Sn3HfS2Se6 [P2/m], phosphorus-for-sulfur substitution, 1 in 4
functional: vdW-DF2
remark: doubtful: it includes the strain energy of another functional's geometry
substitution energy: 1.79 eV

Co2MoTi3Si2Ge [Pm]
functional: HSE06 hybrid DFT
calculated band gap: 0.00 eV

VHfO4 [C2/m], bismuth-for-vanadium substitution, 1 in 6
functional: HSE06 hybrid DFT
calculated widest gap near the Fermi level: 2.398 eV
calculated gap between filled and empty levels: 2.398 eV
net spin moment of the cell: 4 μB
largest spin moment on one atom: 0.804 μB

GaIn5N4As2 [P1], tin-for-arsenic substitution (next to 1 Ga and 3 In), 1 in 4
functional: r2SCAN+rVV10
density of states within about 0.4 eV of the Fermi level: 0.072 states/eV per atom

Co3Ti [I4/mmm], (100) surface plane, 5.3 Å film
functional: TASK
remark: doubtful
net magnetic moment: 0.93 μB/atom

Co2La2Mg [P4/mbm]
functional: DFT (PBEsol)
formation energy: -0.01 eV/atom

FeAl [Imma], (110) surface, 9.6 Å film
functional: r2SCAN meta-GGA
surface energy: 2.11 J/m2

AgAuPdSn [P3m1]
functional: DFT (PBEsol)
density of states within about 0.2 eV of the Fermi level: 0.333 states/eV per atom
mean Fermi velocity: 7.308 10⁵ m/s
shear modulus (Hill average): 18.91 GPa
Young's modulus (Hill average): 53.76 GPa
elastic constant C11: 122.2 GPa
elastic constant C12: 97.14 GPa

BaSrMg2In6 [C222]
functional: r2SCAN meta-GGA
calculated band gap: 0.00 eV

TiCuAgF8 [P3m1]
functional: r2SCAN+SOC
net magnetic moment: 0.09 μB/atom

Mo3Zr9Hf3C13F2 [P1], far pair
functional: r2SCAN meta-GGA
shortest distance between the two F atoms: 5.740 Å

Mo3WS2Se6 [Pm], neutral selenium-site vacancy (site 1 of 6), 24-atom cell
functional: r2SCAN+rVV10
mean outward shift of the defect site's first shell of neighbours: -0.049 Å
largest shift of a host atom: 0.085 Å

CdPo [F-43m], (110) surface plane, 9.5 Å film
functional: HSE06 hybrid DFT
ionization energy: 5.30 eV

Zn2Cu3Ta [P4/mmm], neutral tantalum-site vacancy, 24-atom cell
functional: vdW-DF-cx
density of states within about 0.4 eV of the Fermi level: 0.459 states/eV per atom

Al8Ag [I4/mmm], (001) surface plane, 8.0 Å film
functional: r2SCAN meta-GGA
work function: 4.47 eV

InBaP [P4/nmm], neutral barium-site vacancy, 24-atom cell, from the pure elements
functional: DFT (PBEsol)
formation energy: 5.07 eV

NiPtCo2Fe6 [P4mm], aluminum-for-iron substitution (next to 8 Fe), 16.7% Al
functional: PBEsol+DMFT
largest lasting moment of a d shell in the paramagnet: 2.490 μB
largest instantaneous moment of a d shell: 2.739 μB

GaCuSi2O6 [R3], neutral copper on the gallium site, 40-atom cell
functional: r2SCAN meta-GGA
mean outward shift of the defect site's first shell of neighbours: 0.108 Å
largest shift of a host atom: 0.214 Å

wolframite-type GaTaO4 [P2/c], Gd substituting for Ta, 1 in 4
functional: HISS
remark: doubtful: the cell isn't fully relaxed
calculated widest gap near the Fermi level: 2.948 eV
calculated gap between filled and empty levels: 2.663 eV
net spin moment of the cell: 5 μB
largest spin moment on one atom: 6.893 μB
measured: undoped GaTaO4 (P2/c): band gap = 4.61 eV (powder, diffuse reflectance)

Na6CoSe4 [P63mc], neutral Se vacancy (7-fold site), 44-atom cell
functional: r2SCAN meta-GGA
largest shift of a host atom: 0.326 Å

Sr2Ba2P2O [I4/mmm]
functional: r2SCAN meta-GGA
hole mass (harmonic mean over directions): 0.357 m_e

SnVS2Se2 [P-3m1], chromium-for-vanadium substitution, 1 in 4
functional: r2SCAN meta-GGA
density of states within about 0.4 eV of the Fermi level: 0.303 states/eV per atom
spin polarisation near the Fermi level: 72.01 %
net spin moment of the cell: 5.313 μB
largest spin moment on one atom: 2.909 μB

Ca2RhGeSn [C2/m]
functional: PET-MAD-S 1.6 (machine-learned potential)
formation energy: -0.77 eV/atom

V10Si6C [P-31m], tantalum-for-vanadium substitution (site 3 of 3), 1 in 20
functional: vdW-DF2
density of states within about 0.4 eV of the Fermi level: 0.714 states/eV per atom

ReNbS2Te2 [Imm2], neutral sulfur-site vacancy (next to 2 Nb and 1 Re), 36-atom cell, from the pure elements
functional: DFT (PBEsol)
formation energy: 3.66 eV

AgLiCs2Br2Cl2 [Pmm2]
functional: HSE06 hybrid DFT
median energy of the optical transitions: 10.43 eV

antifluorite IrK2Br6, (111) surface plane, 17.6 Å film
functional: DFT (PBEsol)
density of states within about 0.2 eV of the Fermi level: 0.886 states/eV per atom

InAu4Si [P-1], (100) surface plane, 4.5 Å film
functional: DFT-LDA
remark: doubtful: it includes the strain energy of another functional's geometry
surface energy: 1.16 J/m2

PtCaAs [Pmc21], (110) surface plane, 3.9 Å film
functional: HISS
calculated band gap: 0.97 eV
measured: bulk PtCaAs (I41md): band gap = 0 eV (a metal, no gap)

Ga5W4Ta2B3 [C2]
functional: PET-OMAD-S (machine-learned potential)
volume: 13.7 Å³/atom

In7P3As4 [Imm2], neutral phosphorus on the arsenic site (site 2 of 2), 28-atom cell, from the pure elements
functional: DFT (PBEsol)
formation energy: -0.02 eV

Al2Ga4N2P3As [P1]
functional: r2SCAN meta-GGA
mean distance from Al to its nearest neighbour: 2.110 Å